Simulation summary

Formula & Symmetry & Case & Theory & Remark & ω$_{max}$(Γ) [cm-1] & measured \\
\hline
monoclinic Cl$_2$La$_2$P$_2$Sr & Cc, no. 9 & - & PET-MAD-S 1.6 (machine-learned potential) & without LO-TO splitting & 297 & - \\
hexagonal-diamond Ge & P63/mmc & +4.5% shear strain between [1-100] and [0001] & PET-OMAD-S (machine-learned potential) & without LO-TO splitting & 285 & unstrained Ge (4-layer polytype, P63/mmc): highest zone-centre phonon = 299 cm⁻¹ (powder, Raman) \\
tetragonal O$_5$SbTa & I4mm, no. 107 & - & MACE-MPA-0 (machine-learned potential) & without LO-TO splitting & 951 & - \\
monoclinic Ge$_2$O$_{10}$Si$_3$ & C2, no. 5 & - & MACE-MPA-0 (machine-learned potential) & without LO-TO splitting & 1133 & - \\
PtS$_2$ & - & atomically thin sheet, at the lattice parameters of PtSe$_2$ & PBEsol & without LO-TO splitting & 318 & - \\
orthorhombic O$_3$SrTi & Imma, no. 74 & at the lattice parameters of SrSnO$_3$ & PBEsol & without LO-TO splitting & 687 & unstrained O3SrTi (cubic perovskite, Pm-3m): highest zone-centre phonon = 546 cm⁻¹ (earlier experimental reports) \\
cubic CdCu & Pm$\bar{3}$m, no. 221 & - & r2SCAN & without LO-TO splitting & 164 & - \\
tetragonal NbSe$_8$Ta & P422, no. 89 & - & PBE & without LO-TO splitting & 252 & - \\
ZnSn3O4 & I4mm & - & r2SCAN+rVV10 & without LO-TO splitting & 588 & - \\
Ba2OTe & R-3m & +1.5% biaxial strain in the (11-20) plane, other dimensions held & PBE & without LO-TO splitting & 205 & - \\
tetragonal CoH$_5$LiSc & P4/nmm, no. 129 & +1.5% equibiaxial strain in (001) & PBE & without LO-TO splitting & 1799 & - \\
tetragonal NbO$_8$Si$_2$Y & I$\bar{4}$m2, no. 119 & - & MACE-MPA-0+D3(BJ) (machine-learned potential) & without LO-TO splitting & 1014 & - \\
AlB2 & P6/mmm & - & PBE & without LO-TO splitting & 976 & highest zone-centre phonon = 980 cm⁻¹ (hexagonal AlB2-type, Raman scattering) \\
body-centered tetragonal OZn & - & +2% equibiaxial strain in (001) & PBEsol & without LO-TO splitting & 569 & unstrained OZn (P63mc): highest zone-centre phonon = 551.7 cm⁻¹ (single crystal, 10 K, inelastic neutron scattering) \\
orthorhombic CuF$_4$Mg & Cmmm, no. 65 & - & SevenNet-l3i5 (machine-learned potential) & without LO-TO splitting & 475 & - \\
tetragonal LaPt$_2$Zn & P4/mmm, no. 123 & - & PBE & without LO-TO splitting & 162 & - \\
Ta2MoVC4 & R-3m & - & PET-OMAD-S (machine-learned potential) & without LO-TO splitting & 704 & - \\
hexagonal CdS & P6$_3$mc, no. 186 & at the lattice parameters of CdSe & LDA & without LO-TO splitting & 253 & CdS (F-43m): highest zone-centre phonon = 246 cm⁻¹ (film, 4.1 nm, 100 K, in situ resonant Raman) \\
cubic perovskite I$_3$KSn & - & - & LDA & doubtful: the k-mesh, or the interpolation on it, may be too coarse; without LO-TO splitting & 64 & - \\
Y2ScInN4 & R-3m & - & LDA & without LO-TO splitting & 594 & - \\
YScAlN3 & Amm2 & - & MACE-MPA-0 (machine-learned potential) & without LO-TO splitting & 657 & - \\
GaAlAsSb & P3m1 & +1.6% biaxial strain in the (0001) plane & PBE+D3(BJ) & without LO-TO splitting & 314 & - \\
hcp Mg & - & -3.6% equibiaxial strain in (11$\bar{2}$0) & rSCAN & without LO-TO splitting & 285 & unstrained Mg (hcp, P63/mmc): highest zone-centre phonon = 7.23 THz (290 K, Γ3+ mode, from force-constant fit to measured phonon data) \\
marcasite-type FeP2 & Pnnm & +3% biaxial strain in the (001) plane & MACE-MPA-0 (machine-learned potential) & without LO-TO splitting & 379 & - \\
anti-K2NiF4-type OSb$_2$Sr$_4$ & - & at the lattice parameters of Sr$_4$Bi$_2$O & SevenNet-l3i5 (machine-learned potential) & without LO-TO splitting & 272 & - \\
Ti2SiGe & Pmmm & - & PBEsol & without LO-TO splitting & 368 & - \\
B2 CoFe & - & P = 3 GPa & LDA & without LO-TO splitting & 244 & - \\
orthorhombic HgMgSeTe & Pmm2, no. 25 & - & LDA & without LO-TO splitting & 285 & - \\
In2PAs & P-4m2 & +4.5% uniaxial strain along [001] & LDA & without LO-TO splitting & 299 & - \\
orthorhombic IrNbPtTa$_5$ & Pmm2, no. 25 & - & PET-OMat-S (machine-learned potential) & without LO-TO splitting & 281 & - \\
orthorhombic OSn & Pmn2$_1$, no. 31 & -2% equibiaxial strain in (010) & LDA & without LO-TO splitting & 472 & - \\
Ca2PbSn5 & Pmmm & - & PET-MAD-S 1.6 (machine-learned potential) & without LO-TO splitting & 176 & - \\